BN (Fm-3m) by DFT-LDA → mean atomic volume 5.2 Å^3/atom [experimental value: BN (F-43m): volume = 5.91 Å³/atom (diffraction)]
ordered Ga0.5Al0.5Sb (No. 8), Cm ordered phase, 39% dissimilar pairs by HSE06@PBE → calculated VBM–CBM gap 1.14 eV
CdZnSSe (No. 25), biaxially strained by +1.5% in the (100) plane by HSE06@PBE → calculated smallest direct gap 1.758 eV [experimental value: Cd0.5Zn0.5S0.5Se0.5 (wurtzite, P63mc): band gap = 2.43 eV (film, 300 K, optical transmission)]
La2MoSbSe2 (No. 115) by DFT (PBE) → heat of formation -0.93 eV/atom
TiMo2Si2C5 (No. 160) by optB86b-vdW → electronic density of states near the Fermi level (within about 0.2 eV) 0.432 states/eV per atom
In2Ga2Se3Te, sheet, +3% biaxial strain in its plane by HSE06@PBE → calculated smallest direct gap 1.782 eV
LaLiGa3 (No. 119) by PET-MAD-S 1.6 (machine-learned potential) → compression modulus 63 GPa
hafnium dioxide (No. 137), uniaxially strained by -2% along [001] by PET-OMAD-S (machine-learned potential) → lowest optical-branch frequency at the BZ center (negative for an imaginary mode) 103.4 cm^-1
Ta3Nb3CN2 (No. 156), biaxially strained by -0.75% in the (0001) plane by MACE-MPA-0 (machine-learned potential) → mean atomic volume 13.4 Å^3/atom
Ge2BiSb3Te8 (No. 8), pressurized to 3 GPa by DFT (PBEsol) → calculated VBM–CBM gap 0.00 eV
cubic PbZrO3 (Pm-3m) by MACE-MPA-0 (machine-learned potential) → VRH shear modulus G 73.65 GPa, Hill-averaged Young's modulus 191.6 GPa, elastic constant C11 296.2 GPa, elastic constant C12 92.46 GPa, elastic constant C44 59.13 GPa [experimental value: C11 = 180 GPa (cubic perovskite, single crystal, paraelectric phase, just above Tc, slightly clamped, Brillouin light scattering), C44 = 62.6 GPa (cubic perovskite, single crystal, paraelectric phase, close to the antiferroelectric transition temperature, Brillouin light scattering)]
ZrSnTe4 (P2/m), +3% uniaxial strain along [001], other dimensions held by PBE+D3(BJ) → mean NN distance 2.917 Å, shortest Te nearest-neighbour distance 2.895 Å, maximum first-shell bond length around tellurium 3.083 Å
2H-Si0.5Ge0.5 by DFT-LDA → VRH shear modulus G 58.18 GPa, Hill-averaged Young's modulus 142.4 GPa, elastic constant C11 174.1 GPa, elastic constant C12 49.35 GPa, elastic constant C13 32.13 GPa
Sn4O7Te (No. 25), using the Zr4O7Te cell parameters by DFT (PBE) → calculated VBM–CBM gap 0.00 eV
silver bismuth selenide (No. 156) by DFT (PBEsol) → heat of formation -0.09 eV/atom [experimental value: AgBiSe2 (P-3m1): formation enthalpy = -94.1 kJ/mol (298 K, EMF)]
W2Mo2S7Se (No. 8), biaxially strained by +1.2% in the (100) plane by PBE+D3(BJ) → a 24.97 Å, b-axis lattice constant 3.204 Å, c-axis length 5.549 Å, calculated density 6.622 g cm⁻³, mean NN distance 2.421 Å, shortest S nearest-neighbour distance 2.401 Å